Computed values

| Compound | Space group | System | Method | Remark | Result | lab value |
|---|---|---|---|---|---|---|
| Hg6Si2O7 | C2/m | - | HSE06 | - | calculated energy gap 2.4 eV | - |
| cubic Laves phase LaIr2 | - | - | r²SCAN | - | density 15.23 g/cm^3; formation energy ΔE_cp relative to the most competing phases -116 meV atom⁻¹; E_coh 6.83 eV per atom; density of states at the Fermi energy 0.31 per eV per atom | - |
| PbAu7TcSb7F48 | P-1, No. 2 | - | r2SCAN+rVV10 | the magnetic order is undecided | maximum local moment m_max 1.67 Bohr magnetons; saturation magnetisation μ_0M_s 0.04 T; energy of the lowest non-ferromagnetic order relative to the ferromagnetic state 0.0 meV per magnetic atom | - |
| RbSc13Hf6S32 | P-1, No. 2 | - | r2SCAN+rVV10 | - | formation energy -2.0 eV per atom | - |
| K3SbO3 | P2_13, No. 198 | - | r2SCAN+rVV10 | - | formation energy -1.7 eV per atom | - |
| CsNdSe2 | P63/mmc | (10-12) surface | r2SCAN+rVV10 | - | surface energy σ 0.6 J m-2 | - |
| (XeF2)(TeF6) | R-3, No. 148 | (2-1-16) surface plane | r2SCAN+rVV10 | - | surface energy σ 0.1 J m-2 | - |
| Ba2YAlO5 | P2_1/m, No. 11 | - | HSE06 | - | calculated energy gap 5.1 eV | - |
| LaCoO3 | Pnma, No. 62 | - | HSE06 | - | calculated direct band gap 2.65 eV; density 7.49 g/cm^3; formation energy ΔE_cp relative to the most competing phases 23 meV atom⁻¹ | LaCoO3 (R-3c): band gap 0.3 eV (at an unstated temperature, by optical conductivity); LaCoO3 (perovskite, R-3c): density 7.3 g/cm³ (from unit-cell volume) |
| MgCdS2 (112) | P-4m2, No. 115 | - | r²SCAN | - | surface energy σ 0.6 J m-2 | - |
| Ca2Cd15Al2Si6O32 | P-1, No. 2 | neutral vacancy on the Cd sublattice (V_Cd) | r²SCAN | unsure | change in net magnetic moment per vacancy 0.00 Bohr magnetons | - |
| CsCdInS3 | C2/c, No. 15 | - | r2SCAN+rVV10 | - | K_0 33 GPa | - |